Q: What does optB88-vdW give for a Ga-for-Si substitution (next to 3 Mo, 5 Si, 1 Ta and 1 Ti) in orthorhombic Mo$_2$TaTiSi$_8$ [#21] (12.5% Ga)?
A: The electronic density of states near the Fermi level (within about 0.4 eV) is 0.372 states/eV per atom.

Q: What does DFT (PBE) give for fcc Ti?
A: The cell length a is 4.105 angstrom, the density ρ is 4.598 g/cm^3, the mean nearest-neighbor separation is 2.902 angstrom and the minimum distance between any two atoms is 2.902 angstrom.
As measured, Ti (P63/mmc) has a density of 4.5 g/cm³ (298 K). As measured, Ti (fcc, Fm-3m) has a = 4.02 Å (film, nanostructure, nanocrystalline, initial growth stage, ion-beam sputtered).

Q: What does rVV10 give for a 2D form of monoclinic ordered Hf$_{0.5}$Zr$_{0.5}$O$_2$ [#12] (2 layers)?
A: The ionization energy is 7.99 eV.

Q: What does r2SCAN meta-GGA give for monoclinic K$_2$Sb$_4$S$_7$ [#15]?
A: The cell length a is 10.21 angstrom, the cell length b is 8.063 angstrom and the unit-cell parameter c is 17.73 angstrom.
When K2Sb4S7 (C2/c) is measured, a = 10.13, b = 7.95, c = 17.63 Å (crystal structure determination, on the paper's own axes).